First-principles data

1. CoPt2NiSi4 in Pm: WC N(E) within ~0.2 eV of EF 0.253 states/eV per atom
2. Gd2Ga3Al7 in P6322: PBE+U lattice parameter a 5.474 Å, cell length c 17.59 Å
3. PbSi2 in No. 12: PBE electronic density of states at the Fermi level N(EF) 0.068 states/eV per atom
4. Be3ZnO4 in I-42m: PBE Hill-averaged shear modulus GH 106.6 GPa, aggregate Young's modulus Y (VRH) 268.1 GPa, elastic stiffness c11 287.3 GPa, elastic stiffness c12 136.8 GPa, elastic stiffness c13 140.2 GPa
5. B1 indium(III) nitride, under biaxial strain of -0.75% in the (001) plane: LDA cell volume per atom 12.3 Å³ per atom [lab value: unstrained InN (P63mc): volume 15.39 Å³/atom (diffraction)]
6. MoTaSe4, sheet: PBE enthalpy of formation -0.74 eV/atom
7. GaAl2Sb2As in No. 44: r2SCAN+D3(BJ) theoretical direct gap Eg,dir 0.827 eV
8. InScZnO4 in R3m: r2SCAN+rVV10 effective mass of electrons 0.28 m₀
9. GaAlN2 in P3m1, +2% biaxial strain in the (0001) plane, other dimensions held: r2SCAN ΔE vs. the undeformed cell 13.23 meV per atom, avg. in-plane stress (+ = tension) 9.460 GPa
10. BZO (BaZrO3) in No. 140, ε_[001] = -1%, uniaxial: r2SCAN (remark: doubtful) hole effective mass mh* harmonically averaged over directions 1.332 m₀
11. Co2Pt5IrSi8 in Cm: PBEsol mass per unit volume 11.30 g/cm3, mean nearest-neighbor separation 2.340 Å, lattice parameter a 11.85 Å, unit cell dimension b 6.969 Å, cell length c 5.376 Å, β (conventional cell) 90.07 degrees
12. Pt2Pd2GeSi3 in Pm: r2SCAN N(E) within ~0.4 eV of EF 0.245 states/eV per atom